First-principles data

[AM05] cubic ZrO2 (Fm-3m): Voigt-Reuss-Hill Poisson ratio ν_VRH = 0.307, longitudinal sound speed in the polycrystalline material = 7.956 km s⁻¹, S-wave velocity of the polycrystalline material = 4.199 km s⁻¹, Debye temperature from elastic wave velocities = 631.8 K; vs measured: Poisson's ratio = 0.31 (cubic, 298 K); ZrO2 (phase not stated): longitudinal speed of sound = 7.02 km/s (ceramic, sample density 5.70 g/cm3), transverse speed of sound = 3.66 km/s (ceramic, sample density 5.70 g/cm3)
[PBEsol] C1 N3 Ti4 (No. 65), +2% biaxial strain parallel to (001): DOS within ~0.2 eV of E_F = 0.359 states/eV per atom, strain energy per atom = 13.79 meV atom⁻¹, mean in-plane stress σ_∥ (positive = tensile) = 11.54 GPa
[Stillinger-Weber (force field)] hexagonal zinc selenide, -3% biaxial strain parallel to (0001): cell volume per atom = 22 A^3/atom; vs measured: unstrained ZnSe (P63mc): volume = 22.39 Å³/atom (diffraction)
[r2SCAN] As1 Mo1 P1 (No. 36), ε = +3.6% along [100], all other strain components zero: calculated electronic band gap = 0.0 eV